First-principles data

crystal  space group  theory  result  experimental value
MgZnO2  P4/mmm  hybrid DFT (HSE06)  computed least direct gap 4.70 eV  MgZnO2 (alloy, P63mc): band gap 4.5 eV (film)
Ho2 Na1 O4 Rb1  P-6m2  DFT (r2SCAN)  bulk modulus 92 GPa  -
Be1 Cd1 Se2  P41212  HSE06 with spin-orbit coupling where it matters, at 300 K  density-of-states mass of the holes in HSE06 0.94 mₑ  -
(311) Cd1 Tb2 Te4 surface  Fd-3m  r²SCAN+rVV10  surface energy 0.61 J/m²  -